β-brass (CuZn) (space group Pm-3m) by optB86b-vdW -> bulk modulus 125 GPa [observed: bulk modulus = 116 GPa]
rutile-type MnF₂ by vdW-DF-cx -> volume 13.1 Å³ per atom [observed: volume = 13.11 Å³/atom (diffraction)]
fluorite CeO₂, geometry: r2SCAN by CAM-B3LYP -> computed least direct gap 6.81 eV [observed: smallest direct gap = 3.27 eV (cubic fluorite, powder, UV-vis absorption)]
Ti₃GeC₂ (space group #194) by r²SCAN+D3 -> volume 12.1 Å³ per atom
antifluorite Na₂Te, using the r2SCAN-rVV10 relaxed structure by QSGW with the vertex -> computed band gap 4.18 eV
magnesiochromite (MgCr₂O₄) by r²SCAN+U (remark: in its own antiferromagnetic order) -> net moment 0.00 μB per atom
B2 ScCu (space group Pm-3m) by SCAN -> volume 16.8 Å³ per atom [observed: volume = 17.26 Å³/atom (diffraction)]
B1 PbSe by revPBE -> isotropic shear modulus 25.8 GPa, isotropic Young's modulus 64.5 GPa, isotropic Poisson's ratio 0.250, elastic constant C11 104 GPa, elastic constant C12 12.3 GPa, elastic constant C13 12.3 GPa [observed: shear modulus = 26.2 GPa (isotropic average of measured elastic constants), Young's modulus = 64.3 GPa (polycrystal, resonant ultrasound spectroscopy), Poisson's ratio = 0.27 (polycrystal), C11 = 123.7 GPa (rock salt, 298 K), C12 = 19.3 GPa (rock salt, 298 K)]
BaIn2O4 (space group P21/c), on the r2SCAN structure by an optimally tuned hybrid with spin-orbit coupling -> computed band gap 3.28 eV [observed: band gap = 2.8 eV (monoclinic, powder, diffuse reflectance)]
orthorhombic Al₂W₃O₁₂ by DFT-PBEsol -> elastic constant C33 129 GPa, elastic constant C44 50.4 GPa, elastic constant C66 32.1 GPa
Heusler Pd₂HfGa by HSEsol -> energy of formation -0.89 eV per atom
Ca₃Fe₂Si₃O₁₂ (space group #230) by r²SCAN+D4 -> computed band gap 1.97 eV
CsCl-type LaAg (space group Pm-3m) by RPBE -> energy of formation -0.28 eV per atom
MnP-type PtGe (space group #62) by MACE-MPA-0 (a learned potential that was trained on PBE), at its own relaxed structure and not DFT's -> energy of formation -0.49 eV per atom [observed: formation enthalpy = -90.79 kJ/mol (direct synthesis calorimetry)]
LiF (space group Fm-3m) by RPBE -> static permittivity 13.7 [observed: static permittivity = 8.8]
AuTeI (space group #14) by r²SCAN+rVV10 -> energy of formation -0.13 eV per atom